DFT results

Formula; Symmetry; System; Functional; Remark; Result; experiment
orthorhombic PdAuIn2; Immm, orthorhombic; -; HSE; -; calculated bandgap 0.00 eV; -
cubic KTl2AlF6; Fm-3m, cubic; -; WC; -; lowest optical-branch frequency at the BZ center (negative for an imaginary mode) -65.07 cm^-1; -
A15 Nb3Au; -; ε_biax = -1.5% in the (111) plane; PET-OMat-S (machine-learned potential); without LO-TO splitting; top zone-centre optical mode 241 cm^-1; -
hexagonal TiWS2Te2; P-6m2, hexagonal; uniaxial [11-20] strain of +2%, laterally clamped; r²SCAN+rVV10; -; lowest optical-branch frequency at the BZ center (negative for an imaginary mode) 26.74 cm^-1; -
monoclinic TlInSe2O6F2; Pm, monoclinic; -; GGA-PBEsol; -; m_e* 0.67 mₑ; -
rhombohedral GaB3N3P; R3m, rhombohedral; -; LDA; -; heat of formation -0.72 eV atom⁻¹; -
Lu4CS2; Cmmm; -; HSE03; -; density of states within about 0.2 eV of the Fermi energy 0.343 states/eV per atom; -
tetragonal Mg2Y6Ga3Si; I4mm, tetragonal; ε_biax = -0.8% in the (001) plane; r²SCAN; -; lowest optical-branch frequency at the BZ center (negative for an imaginary mode) 76.40 cm^-1; -
AgBC4P3N; R3m; -; HSE; doubtful: it includes the strain energy of another functional's geometry; energy of mixing ΔE_mix (reference states: AgBC4N4 and AgBC4P4, both in space group P-43m) -22.41 meV atom⁻¹; -
rhombohedral Hg6MgS2Se5; R3m, rhombohedral; -; MACE-MPA-0+D3(BJ) (machine-learned potential); -; compression modulus 47 GPa; -
GdAuSTe; R-3m; -; rVV10; without LO-TO splitting; top zone-centre optical mode 258 cm^-1; -
trigonal SnCSi; P3m1, trigonal; -; LDA; doubtful: the cell is unstable against strain in DFT; "elastic stiffness constant C11 189.4 GPa; elastic stiffness constant C12 62.29 GPa; elastic stiffness constant C13 55.93 GPa; elastic stiffness constant C33 -14.05 GPa; elastic stiffness constant C44 -70.21 GPa"; -
monoclinic Pd2AgAu; P2/m, monoclinic; -; SevenNet-0 (machine-learned potential); -; "G_Hill 24.44 GPa; Hill-averaged Young's modulus 69.00 GPa; VRH Poisson's ratio 0.411; longitudinal sound speed in the polycrystalline material 3.553 km s⁻¹; polycrystalline shear wave velocity 1.378 km s⁻¹; Debye temperature from elastic constants 182.0 K"; -
trigonal CaZn2P2; P-3m1, trigonal; (0001) in-plane biaxial strain of +3%, no out-of-plane cell relaxation; PET-OMat-S (machine-learned potential); -; "ΔE vs. the undeformed cell 17.26 meV atom⁻¹; average in-plane stress (σ_xx + σ_yy)/2 (tensile > 0) 4.433 GPa"; -
cubic WIr3; Pm-3m, cubic; -; TM; -; V/N 14.4 Å³ per atom; WIr3 (P63/mmc): volume 14.35 Å³/atom (diffraction)
trigonal MgLaNi2As2; P-3m1, trigonal; -; LDA; -; V/N 16.5 Å³ per atom; -